Calculated properties

At the WC level, rock-salt SrTe (Fm$\bar{3}$m) (+3% biaxial strain parallel to (001)) (remark: doubtful) shows a CBM effective mass of 0.36 m₀.
According to PBE, In$_2$O$_3$ (Pbcn) (+1.5% biaxial strain parallel to (001)) has a CBM effective mass of 0.11 m₀. In the lab, unstrained In2O3 (cubic, Ia-3) shows an electron mass of 0.3 m_e.
According to PBEsol, Al$_2$BiLuO$_6$ (Fm$\bar{3}$m) has a length of lattice vector a of 7.398 angstrom, a crystal density of 8.757 g cm⁻³, a mean nearest-neighbour (NN) spacing of 2.003 angstrom, a d$_{min}$(Al–first shell) of 1.850 angstrom and a first-shell Al bond distance (max.) of 1.850 angstrom.
At the PBE level, cubic SbK$_3$ shows a computed minimum direct band gap of 0.738 eV. Experiment gives SbK3 (Fm-3m) a band gap of 1.4 eV (cubic, p-type photocathode).
According to PBE, CrCdGe (Pnma) has a magnetic moment per atom of 1.05 μB per atom.
At the SCAN level, a 2D sheet of TlI (+4.5% equibiaxial in-plane strain) shows an electron affinity of 2.59 eV.
According to r²SCAN, BiCr$_3$Ag$_2$O$_8$ (R$\bar{3}$m) has a maximum local spin moment of 2.750 μB.
At the PBE level, InLiSeTe (P3m1) shows an average volume per atom of 24.9 Å³ per atom.
At the PBE level, a 2D sheet of CrOBr shows a maximum local spin moment of 2.578 μB.
At the r²SCAN level, W4S3Se5 (P3m1) (P3m1 order with 10% unlike pairs) (remark: doubtful: it includes the strain energy of another functional's geometry) shows an energy measured from that of the P3m1 ordering with an unlike-pair fraction of 30% of 2.801 meV atom⁻¹.
At the LAK level, Si$_5$GeP$_8$ (Cc) (remark: doubtful: it includes the strain energy of another functional's geometry) shows an E$_f$ of 0.01 eV atom⁻¹.
At the HSE06 level, AlBi2FeSe6 (R3) shows a maximum local spin moment of 3.829 μB.
At the LDA level, VTiBa$_2$S$_6$ (P$\bar{3}$m1) (+0.75% biaxial strain parallel to (11$\bar{2}$0)) (remark: doubtful) shows a mean density of states in a window of roughly ±0.2 eV centred on E$_F$ of 0.333 states/eV per atom.
According to PBE, Ti$_2$LuScO$_6$ (P$\bar{3}$m1) (+2.4% biaxial strain parallel to (10$\bar{1}$0)) has a cell length c of 12.44 angstrom, a crystal density of 5.531 g cm⁻³, a mean nearest-neighbour (NN) spacing of 2.047 angstrom, a d$_{min}$(O–first shell) of 1.955 angstrom, a first-shell O bond distance (max.) of 2.245 angstrom and a (10$\bar{1}$0) out-of-plane strain of -2.294 %.
At the PBEsol level, MoW$_2$Si$_6$ (C222) (P = 10 GPa) shows a first-shell W bond distance (max.) of 2.627 angstrom and a volumetric strain of -3.907 %.
At the SevenNet-l3i5 (machine-learned potential) level, TiZrPb$_2$O$_6$ (Pmm2) shows an average volume per atom of 14.5 Å³ per atom.
At the LAK level, CrN (Fm$\bar{3}$m) (fixed NbN cell) shows a computed electronic band gap of 0.00 eV.
According to LAK, B20 FeSi has a computed minimum direct band gap of 0.596 eV. In the lab, it shows a smallest direct gap of 0.07 eV (cubic FeSi (B20), single crystal, 7 K, spectroscopic ellipsometry).
At the PBE level, Ga$_2$ScBP$_4$ (Pm) (P = 4 GPa) shows a length of lattice vector a of 6.274 angstrom, a unit cell dimension b of 3.632 angstrom, a cell length c of 6.537 angstrom, a crystal density of 3.558 g cm⁻³, a mean nearest-neighbour (NN) spacing of 2.182 angstrom and a d$_{min}$(P–first shell) of 1.977 angstrom.
At the MS2 level, CdPbS$_2$ (Cm) (remark: doubtful: it includes the strain energy of another functional's geometry) shows an E$_f$ of -0.51 eV atom⁻¹.
At the r2SCAN+D3(BJ) level, CaCu5-type Cu$_5$Sr (P6/mmm) (+4.5% biaxial strain parallel to (0001)) shows a mean density of states in a window of roughly ±0.2 eV centred on E$_F$ of 0.401 states/eV per atom.
According to r²SCAN, BN (F-43m) has a computed minimum direct band gap of 9.569 eV. In the lab, BN (hexagonal (h-BN), P63/mmc) shows a smallest direct gap of 6.45 eV (film, doped, 300 K, photocurrent excitation spectroscopy).
According to r²SCAN, cubic diamond (C) has an arithmetic mean of the Voigt and Reuss shear moduli of 547.9 GPa, an E$_{Hill}$ of 1173 GPa, a second-order elastic constant C$_{11}$ of 1113 GPa, a second-order elastic constant C$_{12}$ of 127.1 GPa and a second-order elastic constant C$_{44}$ of 588.0 GPa. Measurements on it find a shear modulus of 535.7 GPa (diamond), a Young's modulus of 1000 GPa (diamond), a C11 of 1076 GPa (diamond, single crystal, 293 K, ultrasonic), a C12 of 124 GPa (diamond, single crystal, 298 K, adiabatic) and a C44 of 576 GPa (diamond, 300 K).
At the PBEsol level, IrPtGe$_2$ (Pmc2$_1$) (-1.6% biaxial strain parallel to (001)) shows a length of lattice vector a of 3.616 angstrom, a unit cell dimension b of 6.081 angstrom, a cell length c of 5.618 angstrom, a crystal density of 14.32 g cm⁻³, a mean nearest-neighbour (NN) spacing of 2.461 angstrom and a d$_{min}$(Ir–first shell) of 2.456 angstrom.
According to PBEsol, BiNbLi$_2$O$_6$ (R3) (R3 ordered phase, 46% dissimilar pairs) has a length of lattice vector a of 5.346 angstrom, a cell length c of 14.29 angstrom, a crystal density of 5.800 g cm⁻³ and a mean nearest-neighbour (NN) spacing of 2.015 angstrom.
According to LDA, BiSbTe$_3$ (C2/m) (remark: doubtful) has a mean density of states in a window of roughly ±0.2 eV centred on E$_F$ of 0.060 states/eV per atom.
At the PBEsol level, In$_2$Ag$_3$Au (P$\bar{6}$m2) (+2.4% biaxial strain parallel to (0001)) shows an average volume per atom of 19.1 Å³ per atom.
At the r²SCAN level, rock-salt GaAs (Fm-3m) shows a compression modulus of 83 GPa. In experiments on GaAs (zincblende, F-43m), the bulk modulus is 75.5 GPa (300 K).
According to CHGNet 0.3.0 (machine-learned potential), PtBe$_{12}$ (I4/mmm) (ε_[001] = +2.25%, uniaxial) has a frequency of the lowest Γ-point optical mode (negative values denote imaginary frequencies) of 56.70 1/cm.
According to rSCAN, ZrTiO4 (P-4m2) (remark: doubtful) has a m$_h$* (harmonic average over directions) of 1.236 m₀.
At the rev-vdW-DF2 level, Pt$_6$RhIr (P$\bar{6}$m2) (-2.4% biaxial strain parallel to (0001)) shows a mean density of states in a window of roughly ±0.2 eV centred on E$_F$ of 1.634 states/eV per atom.
At the PBE level, Zr$_2$Hf$_2$N$_3$ (R3m) (+0.8% biaxial strain parallel to (0001)) shows an average volume per atom of 13.8 Å³ per atom.